{"compound": "Rh3Al5", "space_group": "Fmm2", "method": "r²SCAN", "density of states within about 0.2 eV of the Fermi level [states/eV per atom]": 0.377}
{"compound": "IrPt₂", "space_group": "No. 71", "method": "GGA-PBEsol", "density of states within about 0.2 eV of the Fermi level [states/eV per atom]": 1.629, "mean Fermi velocity [10⁵ m/s]": 3.765}
{"compound": "Ag₂CdGeS₄", "space_group": "No. 121", "system": "-2% uniaxial strain along [100]", "method": "GLLB-SC", "theoretical smallest direct gap [eV]": 1.575, "measured": "unstrained Ag2CdGeS4 (Pna21): band gap 2.32 eV (UV/vis/NIR diffuse reflectance)"}
{"compound": "Ti3VCN3", "space_group": "P4mm", "method": "r²SCAN", "volume [Å³/atom]": 9.4}
{"compound": "Ca₅B₃O₉F", "space_group": "No. 8", "system": "-0.75% uniaxial strain along [010]", "method": "LDA", "theoretical smallest direct gap [eV]": 4.131}
{"compound": "K₂CdSnO₄", "space_group": "No. 82", "method": "GGA-PBEsol", "elastic constant C44 [GPa]": 20.45}
{"compound": "Na₂CaSnSTe₃", "space_group": "No. 8", "method": "r²SCAN", "volume [Å³/atom]": 37.3}
{"compound": "Sn4SiGe3", "space_group": "Pmm2", "system": "+4.5% shear strain between [001] and [100]", "method": "rev-vdW-DF2", "density of states within about 0.2 eV of the Fermi level [states/eV per atom]": 0.144, "energy relative to the unstrained cell [meV/atom]": 5.890, "shear stress [GPa]": 1.379}
{"compound": "ordered Ga₀.₆In₀.₄Bi", "space_group": "No. 119", "system": "+0.8% biaxial strain in the (100) plane", "method": "r²SCAN", "lowest optical phonon at the zone centre (negative if imaginary) [cm⁻¹]": 26.45}
{"compound": "ilmenite-type CuVO₃", "space_group": "No. 148", "method": "HSE", "theoretical band gap [eV]": 1.69}
{"compound": "ordered CdS₀.₂₅Se₀.₅Te₀.₂₅", "space_group": "No. 25", "method": "r²SCAN", "volume [Å³/atom]": 29.4}
{"compound": "BaPdGa", "space_group": "No. 129", "method": "optB88-vdW", "theoretical band gap [eV]": 0.00}